Simulation summary

| crystal | symmetry | system | functional | remark | result | lab value |
|---|---|---|---|---|---|---|
| indium niobium telluride (InNbTe3) | Amm2 | - | r2SCAN+rVV10 | the magnetic order is undecided | largest atomic moment 0.59 μB; magnetisation 0.00 T; size of the spin polarisation at Fermi level 8 %; lead of parallel spins over the best other order -1 meV per magnetic atom | - |
| Co2NiB | Pnma | - | DFT (r2SCAN) | - | bulk modulus 234 GPa | - |
| gold ruthenium fluoride (AuRuF7) | P21/m | - | HSE06+D3 | - | largest atomic moment 1.59 μB; magnetisation 0.00 T | - |
| InOF | Pmmn | - | hybrid DFT (HSE06) | - | calculated band gap 3.13 eV | - |
| manganese rhodium sulfide (Mn2Rh2S5) | P63/mmc | - | r2SCAN+rVV10 | - | formation energy -0.66 eV/atom | - |
| cobalt palladium zirconium oxide (CoPdZrO6) | P312 | - | r2SCAN+U | - | largest atomic moment 0.95 μB; magnetisation 0.00 T; lead of parallel spins over the best other order -5 meV per magnetic atom | - |
| Ge2N | I-4 | - | DFT (r2SCAN) | - | volume 16.8 Å³/atom | - |
| barium strontium lead oxide (BaSr2PbO) | P4/mmm | - | r2SCAN+rVV10 | - | magnetic moment 0.00 μB/atom | - |
| Cs-Pt-Au compound Cs5PtAu3 | P63/mmc | - | DFT (r2SCAN) | - | density 6.80 g/cm³; energy above competing phases 54 meV/atom; cohesive energy 2.39 eV/atom | - |
| KClO3 | P-4m2 | - | DD-RSH-CAM | - | calculated band gap 8.82 eV | KClO3 (P21/m): band gap = 8.0 eV (reflection and photoemission yield spectra) |
| Sr2TeO5 | P21/c | - | DFT (r2SCAN) | - | volume 14.7 Å³/atom | - |
| NiAsO3 | R-3 | - | r2SCAN+U | - | magnetic moment 0.40 μB/atom | - |
| zinc iron oxide (Zn3FeO4) | Cmcm | - | r2SCAN+U | - | volume 12.1 Å³/atom | - |
| AlO(NO3) | Pcca | - | r2SCAN+rVV10 | - | density 2.75 g/cm³; energy above competing phases 48 meV/atom; cohesive energy 4.80 eV/atom | - |
| Sc5Ge2 | R-3m | - | DFT (r2SCAN) | - | largest atomic moment 0.74 μB; magnetisation 0.37 T; size of the spin polarisation at Fermi level 32 %; lead of parallel spins over the best other order 14 meV per magnetic atom | - |
| CoPd5Si3 | Amm2 | (010) surface | DFT (r2SCAN) | - | surface energy 1.47 J/m2 | - |
| manganese tungsten oxide (Mn3WO6) | Pa-3 | - | r2SCAN+U | - | volume 13.0 Å³/atom | Mn3WO6 (R-3): volume = 11.96 Å³/atom (diffraction) |
| BaVSe4 | Pc | - | DFT (r2SCAN) | - | volume 26.2 Å³/atom | - |
| chalcopyrite MgGeP2 | - | light: 520, lifetime: 1, gap: HSE06, bands: semilocal | AMSET (on r2SCAN's bands) | - | mobility of electrons in the cell 337.3 cm²/(V s); mobility of holes in the cell 252.5 cm²/(V s) | - |
| Sn2SbO6 | P-6c2 | - | r2SCAN+rVV10 | - | formation energy -1.56 eV/atom | - |
| ordered Hf0.25Ti0.75 | R-3m | j: 0.2, double counting: fixed, bands: pbesol, kelvin: 600 | PBEsol+DMFT at 600 K with J = 0.2 eV and a fixed double counting | - | magnetic ions' share of the states at the poorer edge of the gap by DMFT, taken as 0 if there is no gap or a wide band sets it 0.00 % | - |
| CaMnN2 | P21/c | - | DFT-PBEsol | - | formation energy -0.81 eV/atom | - |
| strontium chromium oxide (Sr3Cr2O6) | I4/mmm | - | r2SCAN+U | - | formation energy -2.76 eV/atom | - |
| tin fluoride (SnF3) | P-1 | - | r2SCAN+rVV10 | - | magnetic moment 0.00 μB/atom | - |